Calculations on a Pb_Al center in Co2Al2Si [P-3m1] (substitution level 1/12) with DFT-PBEsol yield a density of states within about 0.4 eV of the Fermi level of 0.573 states/eV per atom.
With r2SCAN+D4, we obtain for the (11-20) surface of Hg2Zn2S3Te [P3m1] (4.0 Å film) an electron affinity of 3.6 eV.
Calculations on a (11-20) slab of Li2BaSrSb2 [P-3m1] (4.8-Å-thick slab) with HISS yield a theoretical smallest direct gap of 1.384 eV.
Calculations on a Cd_Zn center (site 2 of 5) in Ag3CuZn12 [P4/mmm] (dopant: Cd, 4.17%) with DFT-PBEsol yield a density of states within about 0.4 eV of the Fermi level of 0.283 states/eV per atom.
Calculations on a Pt_As center in tetragonal Cu3AsS4 (substitution level 1/4) with DFT-PBEsol yield a density of states within about 0.4 eV of the Fermi level of 0.350 states/eV per atom.
With DFT-PBEsol, we obtain for a (11-20) slab of Zr2GaC [R-3m] (6.6-Å-thick slab) a surface energy of 2.3 J/m2.
Calculations on a (11-20) film of MgCN2 (about 8 Å thick, with Zn for the outermost Mg) with DFT-HSE06 yield an electron affinity of 2.0 eV.
With r2SCAN+D3(BJ)-ATM, we obtain for Ti3MoS4Se2Te2 [Cm] (remark: doubtful: it includes the strain energy of another functional's geometry) an energy of mixing from Mo2S2SeTe and Ti2S2SeTe in the Pm structure of 33.62 meV/atom.
With MACE-MPA-0 (machine-learned potential), we obtain for LaLu5IrTe2 [Amm2] (remark: doubtful: the cell and its end members may not have kept one structure) an energy of mixing from La6IrTe2 and Lu6IrTe2 in the P-62m structure of 60.91 meV/atom.
With N12, we obtain for a (10-10) slab of ZrNiAuAl [P-3m1] (11.0-Å-thick slab) a work function of 3.6 eV.
With r2SCAN+rVV10, we obtain for a Si_Pb center in B1 PbSe (dopant: Si, 25%) a theoretical widest gap near the Fermi level of 0.251 eV and a theoretical gap between filled and empty levels of 0.251 eV. In the lab, undoped PbSe (halite, Fm-3m) shows a band gap of 0.27 eV.
Calculations on Nb4GaC3 [P63/mmc] with DFT-HSE06 yield a density of states within about 0.4 eV of the Fermi level of 0.249 states/eV per atom.
With r2SCAN+rVV10, we obtain for a (001) slab of HfNi2Te3 [C2/m] (7.1-Å-thick slab) a work function of 4.8 eV.
With DFT-HSE06, we obtain for a Pb_Ca center (site 2 of 2) in Ca3V2O8 [C2/m] (substitution level 1/12) a theoretical widest gap near the Fermi level of 5.011 eV and a theoretical gap between filled and empty levels of 5.011 eV. Measurements on undoped Ca3V2O8 (R3c) find a band gap of 3.55 eV (powder, UV-vis diffuse reflectance).
Calculations on a Pd_Y center in AlB2-type YB2 [P6/mmm] (substitution level 1/18) with DFT-r2SCAN (remark: doubtful: it includes the strain energy of another functional's geometry) yield a substitution energy of 2.2 eV.
With DFT-PBEsol, we obtain for AgFeRh4AlGa [I-4m2] a net magnetic moment of 0.6 μB/atom.
With EAM (force field), we obtain for Ti4CuNi7Al4 [P-43m] a volume of 14 Å³/atom.
Calculations on a neutral Br_i center in La2GeBr2 [P-3m1] (35 atoms/cell) with r2SCAN+D3(BJ) yield a largest shift of a host atom of 0.567 Å.
With DFT (LDA), we obtain for InGa3 [I4/mmm] (remark: doubtful: it includes the strain energy of another functional's geometry) a formation energy of 0.1 eV/atom.
Calculations on a (110) slab of chalcopyrite CdSnSb2 (13.8-Å-thick slab) with DFT (LDA) yield an ionization energy of 4.7 eV.
Calculations on Sn2PtS3Se3 [P3m1] with r2SCAN+rVV10 yield a theoretical widest gap near the Fermi level of 0.461 eV and a theoretical gap between filled and empty levels of 0.461 eV.
Calculations on a (11-20) slab of CaPdCuGa [R3m] (12.8-Å-thick slab) with DFT-HSE06 yield a theoretical band gap of 0.0 eV.
Calculations on a (100) slab of CaTiIr2Ge [I-4m2] (4.0-Å-thick slab) with DFT-r2SCAN yield a mean distance to the nearest neighbour of 2.512 Å, a distance between the film's outermost nuclei of 2.117 Å and a shortest distance between two atoms of 2.393 Å.
Calculations on a (100) slab of Mn5Co [Cmmm] (3.5-Å-thick slab) with LDA+SOC yield a net magnetic moment of 2.9 μB/atom.